Task: estimate the r2SCAN result for Ta6C2N (P312).
Answer: electronic density of states near the Fermi level (within about 0.4 eV) 0.311 states/eV per atom

Q: What does r2SCAN+D3(BJ) give for RbNaH2O2 (Pm)?
A: The calculated band gap is 3.20 eV.

Q: What does PET-MAD-S 1.6 (machine-learned potential) give for Mg replacing Ga (next to 4 Sb) in In2Ga4P3Sb3 (Pmm2) (1 of 8 replaced)?
A: The ΔE_sub is 0.16 eV.

Q: What does PW91 give for a neutral Ti self-interstitial in Hf2ZrTiO8 (P-42m) (24-atom supercell, elemental reference states) (remark: doubtful: it includes the strain energy of another functional's geometry)?
A: The E_f is 2.10 eV.

Task: estimate the SevenNet-0 (machine-learned potential) result for the (001) surface of Au (Fm-3m) (12.2 Å film).
Answer: surface energy γ 0.91 J/m^2
Experimentally, Au (Fm-3m) has a mean surface energy of 1.4 J/m² (solid-vapor).

Q: What does PBEsol give for L12 TaCo3?
A: The cell volume per atom is 11.5 A^3/atom.
When it is measured, the volume is 12.36 Å³/atom (diffraction).

Task: estimate the SevenNet-l3i5 (machine-learned potential) result for Si replacing B in InBNSb (P3m1) (1 of 9 replaced).
Answer: ΔE_sub -0.13 eV

Task: estimate the PBEsol result for neutral antisite P on the In sublattice in luzonite-type Ga3InP4 (32-atom simulation cell).
Answer: mean radial displacement of the defect's first coordination shell (positive outward) -0.085 angstrom and greatest distance moved by any host atom 0.085 angstrom